According to r²SCAN, hexagonal Zr36Ga18N19 [P-6m2] has a heat of formation of -1.26 eV atom⁻¹.
At the r²SCAN+rVV10 level, trigonal KSnAs [P-3m1] shows an average volume per atom of 31.1 Å³/atom. When KSnAs (P63mc) is measured, the volume is 31.21 Å³/atom (diffraction).
At the r²SCAN level, hexagonal-diamond germanium shows a net magnetic moment μ of 0.00 Bohr magnetons per atom.
At the HSEsol level, monoclinic Cs2HfO2(O2) [C2/c] shows a net magnetic moment μ of 0.00 Bohr magnetons per atom.
According to r²SCAN+rVV10, monoclinic RhSiTe [P21/c] has an average volume per atom of 19.1 Å³/atom.
According to r²SCAN, the (101) facet of orthorhombic MoB (molybdenum monoboride) [Pnma] has a workfunction of 4.69 eV.
At the r²SCAN level, hexagonal RuIr2B2(0001) [P63/mmc] shows an E_surf of 2.23 J m⁻².
At the r²SCAN level, CaSiTeO6 [P-6c2] shows a shear modulus of 62 GPa and a Young's modulus of elasticity of 160 GPa.
At the r²SCAN level, L12 Pd3Pb(221) shows an E_surf of 1.24 J m⁻².
According to r²SCAN+rVV10, monoclinic RbAu(OH)4 [C2/m] has a ρ of 5.07 g/cc, an E_hull (compound itself excluded from the hull) of -35 meV per atom and an E_coh per atom of 3.59 eV atom⁻¹.
At the HSE06 level, monoclinic SbO2F [P21/c] shows a theoretical bandgap energy of 3.30 eV.
At the r²SCAN+rVV10 level, rhombohedral Sb32O45 [R3m] shows a heat of formation of -1.38 eV atom⁻¹.
At the r²SCAN level, monoclinic LiCuAl2S4 [Pc] shows a net magnetic moment μ of 0.00 Bohr magnetons per atom.
At the r²SCAN+rVV10 level, a neutral copper-site vacancy (V_Cu) in orthorhombic AgCuWTe4 [I222] (Cu-rich) shows an energy of formation of 1.03 eV.
According to band alignment in G0W0 (on r²SCAN's bands), monoclinic Ba2SrBeO4(001) [P21/c] (remark: about 1.4 eV more on a face of like energy) has a G0W0 ionization potential of the most stable surface of 3.42 eV and an electron affinity from one-shot GW of -1.46 eV.
According to HSE06, trigonal CdZn4S5 [P3m1] has a theoretical min. direct gap of 2.58 eV. When CdZn4S5 (alloy, F-43m) is measured, the band gap is 3.25 eV (film, 190 nm, optical absorption).
At the r²SCAN level, β-lead dioxide [P42/mnm] shows a particle elongation (Gibbs–Wulff construction) of 1.16, a degree of flatness of the equilibrium particle shape of 1, an area fraction of the dominant facet family in the Wulff shape of 40 %, a weighted surface energy of the Wulff shape of 0.92 J m⁻², a formation energy at a particle size of 5 nm of -0.860 eV atom⁻¹ and an equilibrium crystal shape (ECS) sphericity Ψ of 0.93.
At the r²SCAN level, monoclinic V2AlB8 [C2/m] shows a ρ of 4.14 g/cc, an E_hull (compound itself excluded from the hull) of 82 meV per atom, an E_coh per atom of 6.04 eV atom⁻¹ and an electronic density of states at the Fermi level N(E_F) of 0.19 per eV per atom.
At the r²SCAN+U level, orthorhombic FeAsO3 [Pnma] shows a bulk modulus B of 147 GPa.
According to GGA-PBEsol, hexagonal ZnTa3S6 [P63/mcm] has a shear modulus of 48 GPa and a Young's modulus of elasticity of 120 GPa.
According to HSE06, monoclinic CaSnGeO5 [C2/c] has a net magnetic moment μ of 0.00 Bohr magnetons per atom.
According to r²SCAN, NaMnSi2O6 pyroxene has a theoretical bandgap energy of 1.01 eV.
According to r²SCAN, HgAlSiO4(OH) [Pnma] has a theoretical bandgap energy of 2.55 eV.
According to r²SCAN, orthorhombic Ca2ScGaO5(001) [Pnma] has an E_vac − E_VBM of 6.07 eV.
At the r²SCAN level, cubic Zr5Tc4 [I-43m] shows a net magnetic moment μ of 0.00 Bohr magnetons per atom.
At the r²SCAN level, tetragonal BaSrCaH4Cl2 [I4mm] shows a ρ of 3.33 g/cc, an E_hull (compound itself excluded from the hull) of 36 meV per atom and an E_coh per atom of 3.40 eV atom⁻¹.
According to r²SCAN, hexagonal Li11N4H [P63mc] has a ρ of 1.61 g/cc, an E_hull (compound itself excluded from the hull) of 27 meV per atom and an E_coh per atom of 2.88 eV atom⁻¹.
According to HSE06, monoclinic Mg3ZnO4 [Cm] has a theoretical min. direct gap of 4.32 eV.
At the HSE06 level, Cu3Ta7O19 [P63/m] shows a theoretical bandgap energy of 2.51 eV.
According to r²SCAN, monoclinic CsLa4Zn2GeAsO5 [P21/m] has an average volume per atom of 20.5 Å³/atom.
At the r²SCAN level, tetragonal RhIr8 [I4/mmm] shows a bulk modulus B of 369 GPa.
According to r²SCAN, Tm3Pt3Ga8 [Immm] (remark: 4f levels left out) has a theoretical bandgap energy of 0.00 eV.